Compound	Symmetry	Case	Functional	Remark	Result	expt.
orthorhombic gallium orthoarsenate	Cmmm, orthorhombic	constrained to the AlAsO₄ lattice	DFT (PBEsol)	without LO-TO splitting	highest zone-center phonon frequency 877 cm-1	-
hexagonal TaNiGa	P6̄m2, hexagonal	-	OFR2	-	volume 13.9 Å³/atom	-
LiCuC2	P4/mmm	-	DFT (PBEsol)	-	volume 13.5 Å³/atom	-
tetragonal NaAgF₄	I4/mcm, tetragonal	-	DFT (PBEsol)	-	calculated band gap 1.54 eV	-
Ag2ZnSnS3Te	Cm	-	DFT (PBEsol)	-	bulk modulus 58 GPa	-
hexagonal Al₅C₃N	P6₃mc, hexagonal	+1% [112̄0] uniaxial strain, lateral dimensions fixed	r2SCAN meta-GGA	-	mean distance to the nearest neighbour 1.926 Å; shortest distance from C to its first shell of neighbours 1.890 Å; longest distance from C to its first shell of neighbours 2.195 Å	-
tetragonal GaAl₂P₂Sb	I4̄m2, tetragonal	-	DFT (PBEsol)	-	volume 23.0 Å³/atom	-
TaWMoN3	R3	-	LAK	-	volume 10.6 Å³/atom	-
cubic PdSn₂	Fm3̄m, cubic	-	HSE06 hybrid DFT	-	volume 22.6 Å³/atom	PdSn2 (I41/acd): volume = 21.37 Å³/atom (diffraction)
trigonal In₃Al₃PAs₅	P3m1, trigonal	-	DFT (PBEsol)	-	bulk modulus 65 GPa	-
cubic boron arsenide	-	-	BLYP	-	highest zone-centre vibration of the computed cell 652.1 cm⁻¹	-
Ga5P3Sb2	R3m	+1.6% uniaxial strain along [11-20], other dimensions held	SevenNet-0 (machine-learned potential)	-	energy relative to the unstrained cell 1.527 meV/atom; uniaxial stress, positive in tension 1.259 GPa	-
rhombohedral YIrH₆	R3̄m, rhombohedral	-	vdW-DF2	-	bulk modulus 76 GPa	-
rhombohedral CsIrSe₂	R3m, rhombohedral	-	SevenNet-l3i5 (machine-learned potential)	-	shear modulus (Hill average) 22.93 GPa; Young's modulus (Hill average) 60.91 GPa; elastic constant C11 93.83 GPa; elastic constant C12 40.41 GPa; elastic constant C13 42.62 GPa; elastic constant C33 93.26 GPa	-
cubic TaCu₂In	Fm3̄m, cubic	(110) plane strained biaxially by +2%	r2SCAN meta-GGA	without LO-TO splitting	highest zone-center phonon frequency 188 cm-1	-
SrTi2Ir3	P4/mmm	-	HISS	-	density of states within about 0.2 eV of the Fermi level 0.467 states/eV per atom	-